Calculated properties

## SnPt₂Se₆ (space group No. 164), +0.5% biaxial strain in the (0001) plane
r2SCAN+D3(BJ) results
a-axis lattice constant: 3.775 Å
length of lattice vector c: 16.64 Å
mass per unit volume: 7.947 g/cm^3
avg. NN distance r_NN: 2.581 Å
smallest first-neighbour distance of selenium: 2.519 Å
longest Se–neighbour distance in the first coordination sphere: 2.700 Å

## β-MoGe₂, +1.6% uniaxial strain along [001]
r2SCAN results
a-axis lattice constant: 3.309 Å
length of lattice vector c: 8.321 Å
mass per unit volume: 8.790 g/cm^3
avg. NN distance r_NN: 2.685 Å
smallest first-neighbour distance of germanium: 2.679 Å
longest Ge–neighbour distance in the first coordination sphere: 2.821 Å
expt.: unstrained MoGe2 (MoSi2 type, I4/mmm): a = 3.31 Å (high-temperature phase); unstrained MoGe2 (β, MoSi2 type, I4/mmm): density 8.91 g/cm³ (X-ray)

## Pt2Te (space group P63/mmc)
r2SCAN results
a-axis lattice constant: 3.909 Å
length of lattice vector c: 8.869 Å
mass per unit volume: 14.65 g/cm^3
avg. NN distance r_NN: 2.693 Å

## AlBNP (space group No. 26), +1.5% biaxial strain in the (100) plane
r2SCAN results
a-axis lattice constant: 3.200 Å
b-axis length: 5.799 Å
length of lattice vector c: 5.095 Å
mass per unit volume: 2.907 g/cm^3
avg. NN distance r_NN: 1.789 Å
smallest first-neighbour distance of aluminum: 1.915 Å

## ordered W₀.₅Mo₀.₅Si₀.₅Ge₁.₅ (space group No. 38)
r2SCAN results
a-axis lattice constant: 4.655 Å
b-axis length: 4.660 Å
length of lattice vector c: 8.094 Å
mass per unit volume: 9.945 g/cm^3
avg. NN distance r_NN: 2.639 Å

## Ti₂NbIn (space group No. 225)
r2SCAN results
a-axis lattice constant: 6.594 Å
mass per unit volume: 7.029 g/cm^3
avg. NN distance r_NN: 2.855 Å

## AgNO₃ (space group No. 161)
PBEsol results
a-axis lattice constant: 5.091 Å
length of lattice vector c: 16.98 Å
mass per unit volume: 4.440 g/cm^3
avg. NN distance r_NN: 1.496 Å
minimum pair distance r_min around Ag sites: 2.404 Å
expt.: a = 5.16, c = 16.58 Å (diffraction structure determination); AgNO3 (Pbca): density 4.35 g/cm³ (298 K)

## CuAlTe₂ (space group No. 160), +1.5% uniaxial strain along [1-100]
r2SCAN results
a-axis lattice constant: 4.325 Å
length of lattice vector c: 20.75 Å
mass per unit volume: 5.181 g/cm^3
avg. NN distance r_NN: 2.573 Å
smallest first-neighbour distance of copper: 2.545 Å
longest Cu–neighbour distance in the first coordination sphere: 2.677 Å
expt.: unstrained CuAlTe2 (chalcopyrite, I-42d): density 5.5 g/cm³

## B₃N₂As (space group No. 119), -1.2% uniaxial strain along [001]
r2SCAN results
a-axis lattice constant: 2.853 Å
length of lattice vector c: 12.00 Å
mass per unit volume: 4.602 g/cm^3
avg. NN distance r_NN: 1.703 Å
smallest first-neighbour distance of nitrogen: 1.654 Å
longest N–neighbour distance in the first coordination sphere: 1.657 Å

## Al₃AsSb₂ (space group No. 156), at 0.5 GPa
r2SCAN results
a-axis lattice constant: 4.243 Å
length of lattice vector c: 10.41 Å
mass per unit volume: 4.087 g/cm^3
avg. NN distance r_NN: 2.560 Å
smallest first-neighbour distance of antimony: 2.627 Å
longest Sb–neighbour distance in the first coordination sphere: 2.663 Å

## C49 TiSi₂, +4.5% uniaxial strain along [001]
r2SCAN results
a-axis lattice constant: 3.481 Å
b-axis length: 13.41 Å
length of lattice vector c: 3.725 Å
mass per unit volume: 3.973 g/cm^3
avg. NN distance r_NN: 2.529 Å
smallest first-neighbour distance of silicon: 2.415 Å
expt.: TiSi2 (Cmcm): a = 3.55, b = 13.49, c = 3.55 Å (film, X-ray diffraction, on the paper's own axes); unstrained TiSi2 (C49, Cmcm): density 3.85 g/cm³ (X-ray)

## InGaAlP₃ (space group No. 156), +1.5% biaxial strain in the (0001) plane
r2SCAN results
a-axis lattice constant: 4.020 Å
length of lattice vector c: 9.680 Å
mass per unit volume: 3.731 g/cm^3
avg. NN distance r_NN: 2.399 Å
smallest first-neighbour distance of indium: 2.507 Å
longest In–neighbour distance in the first coordination sphere: 2.551 Å

## L10 TaIr
r2SCAN results
a-axis lattice constant: 2.871 Å
length of lattice vector c: 3.842 Å
mass per unit volume: 19.56 g/cm^3
avg. NN distance r_NN: 2.795 Å
smallest first-neighbour distance of tantalum: 2.795 Å
longest Ta–neighbour distance in the first coordination sphere: 2.871 Å

## Na₃TeO₃F₃ (space group No. 146)
HSE06 results
a-axis lattice constant: 5.685 Å
mass per unit volume: 3.679 g/cm^3
avg. NN distance r_NN: 2.041 Å

## H3BOF4 (space group P-1), at 4.5 GPa
r2SCAN+D3(BJ) results
a-axis lattice constant: 4.095 Å
length of lattice vector c: 5.975 Å
mass per unit volume: 2.560 g/cm^3
avg. NN distance r_NN: 1.214 Å
smallest first-neighbour distance of fluorine: 1.367 Å
expt.: H3BOF4 (P-1): a = 4.758, b = 6.047, c = 6.352 Å (on the paper's own axes)

## Hf₅Pt₃ (space group No. 115), +1% uniaxial strain along [001]
r2SCAN results
a-axis lattice constant: 5.292 Å
length of lattice vector c: 5.331 Å
mass per unit volume: 16.44 g/cm^3
avg. NN distance r_NN: 2.706 Å
smallest first-neighbour distance of hafnium: 2.633 Å
longest Hf–neighbour distance in the first coordination sphere: 3.371 Å